Calculated properties

Calculations on Co3Ni4Al4 in P3m1 with r2SCAN yield an electronic DOS in a window of about ±0.4 eV centered on the Fermi energy of 0.956 states/eV per atom.
With SevenNet-l3i5 (machine-learned potential), we obtain for ordered KO3Br0.5Cl0.5 in No. 8 a formation enthalpy of -0.7 eV/atom.
Calculations on Li2SrNb2O7 in Cmcm (-1.5% uniaxial strain along [010]) with PBEsol yield a first-shell Nb bond distance (max.) of 2.103 Å and a mean strain normal to the load axis of 0.547 %.
With MS2, we obtain for NaPt4Sb2 in No. 166 (remark: doubtful) an electronic DOS in a window of about ±0.2 eV centered on the Fermi energy of 0.506 states/eV per atom.
Calculations on a freestanding sheet of ordered Sn0.5Si0.5S0.5Se1.5 (ε_biax = +1.2% in plane) with PBEsol yield an E(ε) − E(0) of 3.139 meV per atom and an average in-plane stress (tensile positive) of 1.177 N/m.
Calculations on rock-salt BiSe with PET-OMat-S (machine-learned potential) yield a GH of 14.63 GPa, a Young's modulus (Voigt–Reuss–Hill average) of 41.17 GPa, a c11 of 162.0 GPa, a c12 of 29.78 GPa, a c44 of 1.25 GPa and a νH of 0.407.
Calculations on InGaAlN3 in P3m1 with PET-MAD-S 1.6+D3(BJ) (machine-learned potential) yield a bulk elastic modulus of 180 GPa.
Calculations on epsilon-Ti2N in No. 136 (under uniaxial strain of +1.5% in the [100] direction) with PBE yield an electronic DOS in a window of about ±0.2 eV centered on the Fermi energy of 0.493 states/eV per atom, an E(ε) − E(0) of 1.529 meV per atom and a uniaxial stress (tension positive) of 2.596 GPa.
With PBEsol, we obtain for Ba2LaAg3O7 in No. 47 (in the Ba2LaCu3O7 lattice) (remark: doubtful) an electronic DOS in a window of about ±0.4 eV centered on the Fermi energy of 0.125 states/eV per atom.
With PET-MAD-S 1.6+D3(BJ) (machine-learned potential), we obtain for ordered In0.2Ga0.4Al0.4P in No. 8 a lowest optical phonon frequency at Γ (imaginary shown as negative) of 72.08 1/cm.
With HSE06@PBE, we obtain for MgZn4CdO6 in P3m1 a theoretical minimum vertical band gap of 1.883 eV.
With PBE, we obtain for ordered In0.25Ga0.75N in No. 38 (under biaxial strain of -1% in the (010) plane) an average electron effective mass of 0.09 m_0.
Calculations on Pd5IrGeSi2 in Amm2 (-1.5% biaxial strain in the (010) plane) with r2SCAN yield an electronic DOS in a window of about ±0.2 eV centered on the Fermi energy of 0.344 states/eV per atom, an E(ε) − E(0) of 2.272 meV per atom and a mean biaxial stress (tension positive) of -1.431 GPa.
Experimentally, InN (P63mc) has a volume of 15.39 Å³/atom (diffraction). With GFN1-xTB (tight binding), we obtain for InN a volume of 17 Å³ per atom.
Calculations on Cu2Co3Ni3 in No. 166 (under 10 GPa) with PBE yield a relative volume change of -4.858 %.
Calculations on PbHg2SnO5 in No. 156 with PBE+D3 yield an electronic DOS in a window of about ±0.2 eV centered on the Fermi energy of 0.173 states/eV per atom.